Simulation summary

Within r²SCAN, pentlandite-type Co8PdS8 is found to have a crystallographic density D_x of 5.64 g/cc, an energy relative to competing phases of 53 meV/atom, an atomisation energy per atom of 4.28 eV per atom and an electronic density of states at the Fermi level N(E_F) of 0.42 per eV per atom.
FeIn2Se4 [R3m] was studied in r2SCAN+rVV10, where its maximum local magnetic moment equals 3.30 μB, its saturation magnetisation μ_0M_s equals 0.00 T and its magnitude of the spin polarisation P at the Fermi energy equals 0.0 %.
Within r²SCAN, GdNa5O4 [Pmmn] (remark: the magnetic order is undecided) is found to have a magnetization M of 0.70 μB/atom.
Experiment gives CrPSe3 (C2/m) an ordered moment of 3.2 μB (for Cr, 25 K, neutron powder diffraction). Within r2SCAN+rVV10, CrPSe3 [P-1] is found to have a maximum local magnetic moment of 2.86 μB and a saturation magnetisation μ_0M_s of 0.32 T.